{"formula": "hexagonal NbB2", "xc": "PBEsol", "B_0 [GPa]": 303}
{"formula": "KMg4SbBi2", "sg": "P4/mmm", "case": "+0.8% uniaxial strain along [001]", "xc": "PET-OMAD-S (machine-learned potential)", "remark": "without LO-TO splitting", "highest-frequency Γ mode without LO–TO splitting [1/cm]": 257}
{"formula": "MgZr2Au3", "sg": "P4/mmm", "case": "on the lattice of MgTi2Au3", "xc": "HISS", "N(E) within ~0.2 eV of E_F [states/eV per atom]": 0.498}
{"formula": "Cr2CSn", "sg": "P63/mmc", "xc": "MS1", "calculated band gap E_g [eV]": 0.0}
{"formula": "La2Co2NiPtAs4", "sg": "C222", "xc": "MACE-MPA-0 (machine-learned potential)", "polycrystalline shear modulus in the Voigt-Reuss-Hill approximation [GPa]": 31.43, "VRH Young's modulus [GPa]": 84.97, "Γ-point frequency of the computational cell's topmost phonon branch [1/cm]": 224.4, "Poisson's ratio (Voigt–Reuss–Hill average)": 0.352, "polycrystalline longitudinal sound velocity [km/s]": 3.951, "polycrystalline shear wave velocity [km/s]": 1.890}
{"formula": "gallium aluminum nitride Ga3Al2N5", "sg": "I-4m2", "xc": "LDA", "calculated band gap E_g [eV]": 2.6, "measured": "Al0.4Ga0.6N (alloy, wurtzite, P63mc): band gap = 4.22 eV (film, 295 K, optical transmission)"}
{"formula": "intermetallic Ag3ZnIn2", "sg": "P4/mmm", "case": "fixed Mg3ZnIn2 cell", "xc": "HSE06", "calculated band gap E_g [eV]": 0.0}
{"formula": "Cu2PbSe2Te", "sg": "Imm2", "xc": "PBEsol", "minimum optical phonon frequency ω_min at the Γ point (imaginary modes negative) [1/cm]": 33.41}
{"formula": "InAlSn2", "sg": "P4/mmm", "xc": "HSE06", "N(E) within ~0.2 eV of E_F [states/eV per atom]": 0.421, "mean magnitude of the group velocity on the Fermi surface [10⁵ m/s]": 11.77}
{"formula": "sodium bismuth telluride NaBiTe2", "sg": "R-3m", "xc": "r2SCAN+D3(BJ)", "direction-averaged optical dielectric constant": 11.86, "directionally averaged long-wavelength refractive index": 3.443}
{"formula": "scheelite SrWO4", "sg": "I41/a", "case": "+0.75% uniaxial strain along [110]", "xc": "HSE06+BSE", "binding energy of the first direct exciton [eV]": 1.805, "energy of the lowest optically active exciton [eV]": 4.592, "refractive index n at 589 nm with electron-hole interaction": 1.947, "measured": "unstrained SrWO4 (scheelite, I41/a): refractive index = 1.8947 (single crystal, at 589.3 nm, in the basal plane, minimum deviation prism)"}
{"formula": "HfVInN", "sg": "P-3m1", "xc": "HSE06", "calculated band gap E_g [eV]": 0.0}
{"formula": "CaHfGeO5", "sg": "C2/c", "xc": "MACE-MPA-0 (machine-learned potential)", "remark": "without LO-TO splitting", "highest-frequency Γ mode without LO–TO splitting [1/cm]": 831}
{"formula": "silver tin telluride AgSn2Te3", "sg": "Immm", "case": "+1% axial strain in the [010] direction", "xc": "r2SCAN", "lattice constant a [Å]": 4.356, "lattice constant b [Å]": 6.218, "unit-cell edge length c [Å]": 13.01, "ρ [g cm⁻³]": 6.863, "mean nearest-neighbor separation [Å]": 3.059, "shortest Ag–neighbor distance in the first coordination shell [Å]": 3.017}
{"formula": "InVO4", "sg": "Cmcm", "xc": "PET-OMat-S+D3(BJ) (machine-learned potential)", "average volume per atom [Å3/atom]": 14, "measured": "volume = 13.53 Å³/atom (diffraction)"}
{"formula": "Ti6CoSe2", "sg": "P-62m", "xc": "PBEsol", "N(E) within ~0.2 eV of E_F [states/eV per atom]": 0.705, "polycrystalline shear modulus in the Voigt-Reuss-Hill approximation [GPa]": 82.36, "VRH Young's modulus [GPa]": 208.9, "second-order elastic constant C11 [GPa]": 258.2, "second-order elastic constant C12 [GPa]": 103.6, "second-order elastic constant C13 [GPa]": 96.81}
{"formula": "intermetallic NbPdGa", "sg": "P63/mmc", "xc": "PBEsol", "average volume per atom [Å3/atom]": 15}
{"formula": "YTeBr", "sg": "P4/nmm", "xc": "vdW-DF2", "second-order elastic constant C33 [GPa]": 103.2, "second-order elastic constant C44 [GPa]": 12.85, "Poisson's ratio (Voigt–Reuss–Hill average)": 0.335, "polycrystalline longitudinal sound velocity [km/s]": 3.712, "polycrystalline shear wave velocity [km/s]": 1.849, "Debye characteristic temperature from elastic data [K]": 198.1}
{"formula": "MgPb2S2Se", "sg": "I4/mmm", "case": "at 4 GPa", "xc": "PBEsol+D3", "calculated band gap E_g [eV]": 0.8}
{"formula": "Cd2SnO4", "sg": "Pbam", "case": "+2.25% uniaxial strain along [001]", "xc": "PET-MAD-S 1.6+D3(BJ) (machine-learned potential)", "total energy per atom referenced to zero strain [meV per atom]": 4.003, "uniaxial stress (tension positive) [GPa]": 4.506}
{"formula": "intermetallic Mo2CuAl9", "sg": "P312", "xc": "PET-MAD-S 1.6 (machine-learned potential)", "minimum optical phonon frequency ω_min at the Γ point (imaginary modes negative) [1/cm]": 126.3}
{"formula": "CS2", "sg": "Cmce", "case": "pressure: 1.5 GPa", "xc": "rev-vdW-DF2", "remark": "without LO-TO splitting", "highest-frequency Γ mode without LO–TO splitting [1/cm]": 1519, "measured": "CS2 (Cmce) at ambient pressure: highest zone-centre phonon = 1530 cm⁻¹ (ATR infrared)"}
{"formula": "GaAlBAs3", "sg": "Imm2", "xc": "PBEsol+D3(BJ)-ATM", "remark": "doubtful", "static dielectric constant ε_0": 13}
{"formula": "RbKCsTiOF5", "sg": "Imm2", "xc": "HSE06", "calculated E_g (direct) [eV]": 6.313}
{"formula": "MoSiSb", "sg": "P4/nmm", "xc": "PET-MAD-S 1.6 (machine-learned potential)", "remark": "without LO-TO splitting", "highest-frequency Γ mode without LO–TO splitting [1/cm]": 403}
{"formula": "Zn3CdGa2P2N8", "sg": "P1", "xc": "HSE06", "calculated E_g (direct) [eV]": 3.105}
{"formula": "4H-SiC", "case": "(10-10)-plane biaxial strain: +0.5%", "xc": "PET-MAD-S 1.6 (machine-learned potential)", "average volume per atom [Å3/atom]": 10, "measured": "unstrained SiC (R3m): volume = 10.36 Å³/atom (diffraction)"}
{"formula": "vanadium molybdenum boride VMo2B2", "sg": "P4/mbm", "xc": "PBEsol", "N(E) within ~0.2 eV of E_F [states/eV per atom]": 0.524, "polycrystalline shear modulus in the Voigt-Reuss-Hill approximation [GPa]": 205.2, "VRH Young's modulus [GPa]": 504.6, "second-order elastic constant C11 [GPa]": 588.3, "second-order elastic constant C12 [GPa]": 155.1, "second-order elastic constant C13 [GPa]": 186.7}
{"formula": "intermetallic MgZrNi2", "sg": "P4/mmm", "xc": "GAM", "product of resistivity and electron mean free path, averaged over directions [10⁻¹⁶ Ω m²]": 9.156, "basal-plane ρλ [10⁻¹⁶ Ω m²]": 9.938, "(ρλ)_c [10⁻¹⁶ Ω m²]": 7.911, "Poisson's ratio (Voigt–Reuss–Hill average)": 0.285, "polycrystalline longitudinal sound velocity [km/s]": 5.086, "polycrystalline shear wave velocity [km/s]": 2.789}
{"formula": "intermetallic TaPd", "sg": "P4/nmm", "xc": "PET-OMAD-S (machine-learned potential)", "polycrystalline shear modulus in the Voigt-Reuss-Hill approximation [GPa]": 57.76, "VRH Young's modulus [GPa]": 158.9, "second-order elastic constant C11 [GPa]": 257.3, "second-order elastic constant C12 [GPa]": 239.9, "second-order elastic constant C13 [GPa]": 157.3, "second-order elastic constant C33 [GPa]": 295.7}
{"formula": "intermetallic SrCuZnGa2", "sg": "I-4m2", "case": "fixed SrAuZnGa2 cell", "xc": "r2SCAN", "calculated band gap E_g [eV]": 0.0}
{"formula": "magnesium oxide MgO", "sg": "P63/m", "xc": "PET-OMAD-S (machine-learned potential)", "second-order elastic constant C44 [GPa]": 34.82, "Poisson's ratio (Voigt–Reuss–Hill average)": 0.344, "polycrystalline longitudinal sound velocity [km/s]": 7.662, "polycrystalline shear wave velocity [km/s]": 3.740, "Debye characteristic temperature from elastic data [K]": 514.5, "measured": "MgO (Fm-3m): longitudinal speed of sound = 9.5 km/s (298 K); MgO (cubic, Fm-3m): Poisson's ratio = 0.175 (293 K, polycrystal average from single-crystal data); MgO (periclase, Fm-3m): Debye temperature = 946 K (single crystal); MgO (rock salt, Fm-3m): transverse speed of sound = 6.051 km/s (298 K, Hill average from single-crystal constants, ultrasonic pulse)"}